Simulation summary

At the PBEsol level, ZrS2 (Fd-3m) (remark: without LO-TO splitting) shows a highest optical phonon frequency at Γ of 327 cm⁻¹. As measured, ZrS2 (P-3m1) has a highest zone-centre phonon of 335 cm⁻¹ (Raman at room temperature).
According to PET-OMat-S (machine-learned potential), Sb₃GaN₂As₂ (#35) has a formation energy of 0.37 eV atom⁻¹.
According to PBEsol, In₃GaN₂As₂ (#8) has an average volume per atom of 19.7 Å3/atom.
At the PBEsol level, NbOsSb (#216) shows a lowest optical-branch frequency at the BZ center (negative for an imaginary mode) of 189.8 cm⁻¹.